compound  symmetry  method  remark  formation energy from the elements [eV per atom]  experiment
Ba2Rh  P-3m1  PBEsol  -  -0.13  -
NiZnGa  P42/mmc  r2SCAN  -  -0.28  -
MnCu<sub>4</sub>In intermetallic  P6<sub>3</sub>mc  r2SCAN  -  -0.07  -
CuGa2Te4  I-42m  HSE06  doubtful: it includes the strain energy of another functional's geometry  -0.32  -
HfNi<sub>2</sub>Ru<sub>4</sub>Zn intermetallic  Amm2  HSE06  -  -0.05  -
Ti<sub>4</sub>Tl<sub>3</sub>InSn<sub>4</sub> intermetallic  Cm  r2SCAN  -  -0.03  -
Au<sub>2</sub>BaSiSe<sub>4</sub>  I222  PBEsol+D3(BJ)  doubtful: it includes the strain energy of another functional's geometry  -0.63  -
Ti<sub>3</sub>MoCo<sub>2</sub>Si<sub>3</sub> (titanium molybdenum cobalt silicide)  Amm2  r2SCAN+rVV10  -  -0.72  -
Mg2LaSnGe  I4mm  OFR2  doubtful: it includes the strain energy of another functional's geometry  -0.56  -
Zr<sub>2</sub>PtPdGa<sub>2</sub> intermetallic  P-6m2  r2SCAN+SOC  doubtful: it includes the strain energy of another functional's geometry  -0.88  -
Ir2RhS8  P-1  LDA  doubtful: it includes the strain energy of another functional's geometry  -0.73  -
LaY3Cu4S4Te4  P1  LDA  doubtful: it includes the strain energy of another functional's geometry  -1.28  -
Sc<sub>5</sub>In<sub>2</sub>Al intermetallic  I4/mmm  MACE-MPA-0 (machine-learned potential)  doubtful: it relaxed to a cell whose proportions differ from the given one's by over 8%  -0.33  -
MoTa<sub>2</sub>Ge<sub>2</sub>Si<sub>4</sub>  C2  r2SCAN+SOC  doubtful: it includes the strain energy of another functional's geometry  -0.31  -
Y<sub>2</sub>PdGa intermetallic  Fm-3m  r2SCAN+D3(BJ)-ATM  -  -0.78  -
Zr<sub>3</sub>Rh<sub>2</sub>NiGa<sub>3</sub> intermetallic  P-62m  r2SCAN  -  -0.84  -
MoVC2  P-3m1  LDA  -  -0.13  -
HoOF  R-3m  SevenNet-l3i5 (machine-learned potential)  -  -3.93  formation enthalpy = -1220 kJ/mol (powder, 298 K, oxide melt drop solution calorimetry)
BaHfAu<sub>2</sub>Ga<sub>2</sub> intermetallic  P-6m2  HSE06  doubtful: it includes the strain energy of another functional's geometry  -0.64  -
SnGeSiO<sub>6</sub>  P312  LDA  doubtful: it includes the strain energy of another functional's geometry  -2.42  -
BaIn<sub>6</sub>AlGa intermetallic  P4mm  r2SCAN  -  -0.17  -
Ba8Cu3Au3Zn2  Fmm2  LDA  doubtful: it includes the strain energy of another functional's geometry  -0.29  -
Mg3Ir2RhGa3  P-62m  PET-OMAD-S (machine-learned potential)  -  -0.47  -
Ag<sub>2</sub>MgSiSSe<sub>3</sub>  Cm  r2SCAN  -  -0.64  -